| Compound | Space group | System | Theory | Result | measured |
|---|---|---|---|---|---|
| NaTlS2 | C2/m | - | HSE06 | average volume per atom 22.1 A^3/atom | - |
| PbGeAs4Te8 | Cm | - | r2SCAN+rVV10 | mean interatomic distance between germanium and its 3 nearest neighbouring atoms 2.742 Å; mean interatomic distance between lead and its 3 nearest neighbouring atoms 3.024 Å | - |
| SrScCuSeTe2 | Cmcm | - | PBEsol | incompressibility 52 GPa | - |
| CaPbSn2Te4 | Imma | - | PBEsol | average volume per atom 32.0 A^3/atom | - |
| In4Ga2AlP7 | Cm | neutral Al on the P site (site 3 of 7), simulation box of 42 atoms | DD-r2SCANH | theoretical largest Eg near the Fermi energy 1.095 eV; maximum local spin moment 0.160 μB | - |
| La2AuCu | - | thin (110)-oriented layer, film thickness ~8 Å, plane indexed on the ordered lattice, Ag replacing the outermost Au atoms | r²SCAN | workfunction 2.97 eV | - |
| LaY5C3Se3 | Cm | - | r²SCAN | formation enthalpy -1.41 eV atom⁻¹ | - |
| Ta4Cr3 | P6/mmm | - | r²SCAN | average DOS within approximately ±0.4 eV of the Fermi level 0.759 states/eV per atom | - |
| TbNiSb2 | P4/nmm | (1 0 0) surface plane, 6.4 Å thick | PBEsol | workfunction 4.05 eV | - |
| ordered Sn0.125Ge0.25Si0.625 | P3m1 | neutral interstitial Ge, simulation box of 48 atoms | r²SCAN | average DOS within approximately ±0.4 eV of the Fermi level 0.203 states/eV per atom | - |
| Au6AgIn2 | - | thin (100)-oriented layer, roughly 9 Å in thickness, outermost In sites occupied by Cu | r²SCAN | workfunction 4.72 eV | - |
| YZr2Zn9 | C2/m | Na substitutional on Zr, 1 in every 6 substituted | r2SCAN+SOC | average DOS within approximately ±0.4 eV of the Fermi level 0.526 states/eV per atom | - |
| ordered TaMoS3.5Te0.5 | P3m1 | neutral Mo vacancy defect (site 1 of 2), 36 atoms per supercell, pure elements as reference | rev-vdW-DF2 | defect formation energy 6.05 eV | - |
| Hf2AlN | R-3m | (11-20) surface plane, 4.7 Å thick | PBEsol | average DOS within approximately ±0.2 eV of the Fermi level 0.465 states/eV per atom | - |
| zircon-type neodymium chromate(V) | - | - | PBEsol+U | average DOS within approximately ±0.4 eV of the Fermi level 0.386 states/eV per atom; spin polarisation of the electronic states near the Fermi level 100 %; maximum local spin moment 2.848 μB | ordered moment 0.66 μB (for Cr, at 2 K, by neutron diffraction, on a powder) |
| Pr2Ag2O5 | C2/m | - | r2SCAN+SOC | average DOS within approximately ±0.4 eV of the Fermi level 0.513 states/eV per atom; maximum local spin moment 1.634 μB; magnitude of the largest atomic orbital magnetic moment 0.381 μB | - |